First-principles data

According to optB88-vdW, WIrTiAl intermetallic [F4̄3m] has a lowest optical phonon frequency at Γ (imaginary shown as negative) of 89.09 1/cm.
According to DFT-r2SCAN, Ge₃As₄ [P4̄3m] (on the lattice of Sn3As4) has a mean nearest-neighbour (NN) spacing of 2.588 Å and an average Ge-site bond length (4 nearest neighbors) of 2.588 Å.
According to DFT-HSE06, HfNi2Si3 [P-4m2] (remark: without LO-TO splitting) has a highest Γ-point phonon frequency of 376 1/cm.
According to HSE12, tantalum niobium carbide (TaNb₂C₃) [P6̄2c] has a calculated energy gap of 0.00 eV.
According to DFT-PBEsol, niobium nitride (Nb₄N₅) [I4/m] (-0.8% biaxial strain in the (001) plane) has a density of states N(E) averaged over approximately E_F ± 0.2 eV of 0.202 states/eV per atom, an elastic strain energy of 2.880 meV per atom and an average in-plane stress (tensile positive) of -5.428 GPa.
According to DFT-HSE06, MgCa₄Te₄S [Immm] (remark: doubtful: the cell and its end members may not have kept one structure) has an energy of mixing ΔE_mix (reference states: Ca₄MgS₅ and Ca₄MgTe₅, both in space group Immm) of 33.00 meV per atom.
At the DFT-HSE06 level, NaBiZr2O6 [Imm2] shows a calculated min. direct gap of 4.608 eV.
At the SevenNet-0 (machine-learned potential) level, Sc₃YC₂Se₂ [P3m1] shows a stiffness matrix element C44 of 63.63 GPa, a ν_VRH of 0.265, a longitudinal wave velocity of the polycrystalline aggregate of 6.297 km s⁻¹, a polycrystalline transverse sound velocity of 3.561 km s⁻¹ and a Debye temperature Θ_D from the average sound velocity of 456.1 K.
At the r2SCAN+SOC level, Nb₄Au intermetallic [I4/m] shows a volume per atom of 17.9 A^3/atom.
At the HSE06+BSE level, sodium lutetium bromide (Na₃LuBr₆) [R3] (on the lattice of Na3LuCl6) (remark: doubtful) shows an E_b (lowest direct exciton) of 1.262 eV, a lowest bright exciton energy of 4.831 eV and an index of refraction n at a wavelength of 589 nm accounting for electron-hole attraction of 2.006.
When unstrained BaFeO3 (cubic perovskite, Pm-3m) is measured, the saturation moment per atom is 0.7 μB (powder, in a saturating field, magnetisation). At the DFT-r2SCAN level, BaFeO3 [Pm-3m] (-2.25% biaxial strain in the (001) plane) shows a magnetization M of 0.80 μB per atom.
According to DFT (LDA), PbCs₂ClBr₅ [I4mm] has a formation energy of -1.52 eV atom⁻¹.
According to TPSS, TiVGaAl [Pmmm] has a volume per atom of 14.6 A^3/atom.
At the DFT-r2SCAN level, MoMnFeAl [P4mm] (+3.6% biaxial strain in the (100) plane) (remark: without LO-TO splitting) shows a highest Γ-point phonon frequency of 341 1/cm.
According to optB88-vdW, D022 Al₃Hf has a density of states N(E) averaged over approximately E_F ± 0.2 eV of 0.322 states/eV per atom and an average Fermi velocity of 6.499 10⁵ m/s.
At the DFT-r2SCAN level, TaCu2Zn3 [P4/mmm] shows a calculated energy gap of 0.00 eV.
At the HSEsol level, barium strontium tungsten oxide (Ba₂SrWO₆) [Fm3̄m] shows a calculated min. direct gap of 4.311 eV.
At the DFT-r2SCAN level, lead zinc sulfide (Pb₄ZnS₅) [R3̄m] shows a formation energy of -0.64 eV atom⁻¹.
At the DFT-HSE06 level, ZrNbRu₂ intermetallic [Fm3̄m] shows a formation energy of -0.58 eV atom⁻¹.
At the DFT-PBEsol level, SrKSCl [R3m] shows a polarization-averaged long-wavelength refractive index of 1.831 and a birefringence (n_e − n_o) of -0.093.
At the SCAN+rVV10 level, cesium calcium arsenide (CsCa₄As₃) [P4/mmm] shows a hole effective mass m_h* harmonically averaged over directions of 0.450 m0.
At the DFT-HSE06 level, Cu₃AsSeS₃ [R3m] shows a formation energy of -0.26 eV atom⁻¹.
According to PET-OMat-S (machine-learned potential), Ru₄GeSi₃ [R3] (at 8 GPa) has a volume per atom of 13.1 A^3/atom.
At the CHGNet 0.3.0 (machine-learned potential) level, Hg₂STe [P4̄m2] shows a volume per atom of 31.6 A^3/atom.